{"formula": "Föppl-structure LiO", "case": "Mg_Li defect (site 2 of 2), 1 of 16 replaced", "measured": "undoped LiO (P63/mmc): optical gap 3.0 eV (powder, 295 K, UV/Vis diffuse reflectance)", "xc": "HSE06", "remark": "doubtful", "calculated widest gap near the Fermi level [eV]": 1.810}
{"formula": "CsAuTe2Se", "sg": "C2/c", "xc": "HISS", "calculated widest gap near the Fermi level [eV]": 1.711, "calculated gap between filled and empty levels [eV]": 1.711}
{"formula": "α-As2Se3", "case": "Bi_Se defect (site 2 of 3), 1 of 24 replaced", "measured": "undoped As2Se3 (P21/c): band gap 1.8 eV", "xc": "DD-RSH-CAM", "calculated widest gap near the Fermi level [eV]": 1.063, "calculated gap between filled and empty levels [eV]": 1.063, "net spin moment of the cell [μB]": 1, "largest spin moment on one atom [μB]": 0.379}
{"formula": "ThFe4P12", "sg": "Im-3", "case": "neutral P vacancy, 34-atom cell", "xc": "r2SCANh", "calculated widest gap near the Fermi level [eV]": 0.664, "calculated gap between filled and empty levels [eV]": 0.664, "net spin moment of the cell [μB]": 1, "largest spin moment on one atom [μB]": 0.352}
{"formula": "Mg2Zn6S2Te5I", "sg": "Cm", "case": "intermediate pair", "xc": "HISS", "remark": "doubtful", "calculated widest gap near the Fermi level [eV]": 1.956}
{"formula": "HgZn2SSe2", "sg": "Pm", "case": "Ga_Zn defect (site 2 of 4), 1 of 8 replaced", "xc": "TASK", "calculated widest gap near the Fermi level [eV]": 1.031, "calculated gap between filled and empty levels [eV]": 0.000}
{"formula": "SrMgH4", "sg": "Cmc2_1", "xc": "M06-SX", "calculated widest gap near the Fermi level [eV]": 3.889, "calculated gap between filled and empty levels [eV]": 3.889}
{"formula": "SrLa2SnO6", "sg": "P2_1/c", "case": "Nb_Sn defect, 1 of 4 replaced", "xc": "CAM-B3LYP", "remark": "doubtful", "calculated widest gap near the Fermi level [eV]": 4.652}
{"formula": "ordered GaP0.125As0.875", "sg": "Fmm2", "case": "Se_As defect (site 1 of 3), 1 of 21 replaced", "xc": "HSE06", "calculated widest gap near the Fermi level [eV]": 1.357, "calculated gap between filled and empty levels [eV]": 0.000}
{"formula": "Ga2AlN3", "sg": "Pm", "case": "In_Al defect (site 2 of 2), 1 of 8 replaced", "measured": "Ga2AlN3 (alloy, P63mc): band gap 4.09 eV (film, photoluminescence peak)", "xc": "HSE06", "calculated widest gap near the Fermi level [eV]": 3.453, "calculated gap between filled and empty levels [eV]": 3.453}
{"formula": "Sn2Ge2STe3", "sg": "R3m", "xc": "r2SCAN+rVV10", "calculated widest gap near the Fermi level [eV]": 0.450, "calculated gap between filled and empty levels [eV]": 0.450}
{"formula": "B3 BeSe", "case": "I_Se defect, doped with 12.5% iodine", "measured": "undoped BeSe (F-43m): band gap 4.2 eV", "xc": "AM05", "calculated widest gap near the Fermi level [eV]": 1.540, "calculated gap between filled and empty levels [eV]": 0.000}